Simulation summary

Q: What does r²SCAN give for CaIn₂SiO₆ in Cc (-3.6% biaxial strain in the (001) plane, other dimensions held)?
A: The average nearest-neighbour interatomic distance is 1.879 Å, the shortest O–X distance (X in the first shell) is 1.603 Å and the longest O bond length in the first coordination shell is 2.454 Å.

Task: estimate the r²SCAN result for rock-salt gallium antimonide.
Answer: density of electronic states g(E) within roughly 0.2 eV on either side of the Fermi level 0.533 states/eV per atom and average Fermi velocity 11.62 10⁵ m/s

Q: What does r²SCAN give for VNb₅Sn₂ in P4̄m2 (remark: doubtful: the cell's symmetry or starting geometry may have kept it from a lower structure)?
A: The lattice parameter a is 5.244 Å and the lattice parameter c is 5.268 Å.

Q: What does PBEsol give for Ga₂Al₃P₅ in R3m (+2.4% uniaxial strain along [11-20])?
A: The mean atomic volume is 20.6 Å3/atom.

Q: What does LDA give for CaAuAs in P6̄m2?
A: The density of electronic states g(E) within roughly 0.2 eV on either side of the Fermi level is 0.306 states/eV per atom, the average Fermi velocity is 4.713 10⁵ m/s, the GH is 31.47 GPa, the E_VRH is 82.67 GPa, the c11 is 168.8 GPa and the c12 is 105.7 GPa.

In experiments on CuPS3 (P42/mnm) at ambient pressure, the band gap is 2.2 eV (298 K, UV-vis diffuse reflectance).
Q: What does r²SCAN give for CuPS₃ in P4₂/mnm (at 1 GPa)?
A: The calculated VBM–CBM gap is 1.40 eV.

Q: What does PBEsol give for ScLuO₃ in R3̄c (remark: without LO-TO splitting)?
A: The highest-frequency Γ mode without LO–TO splitting is 620 1/cm.

Q: What does r²SCAN give for Sr2AgAuBi2 in P-4m2 (-1% uniaxial strain along [100])?
A: The lattice parameter c is 7.168 Å, the crystallographic density Dx is 8.189 g/cc, the average nearest-neighbour interatomic distance is 3.068 Å, the shortest Sr–X distance (X in the first shell) is 3.067 Å, the longest Sr bond length in the first coordination shell is 3.118 Å and the average transverse strain is 0.343 %.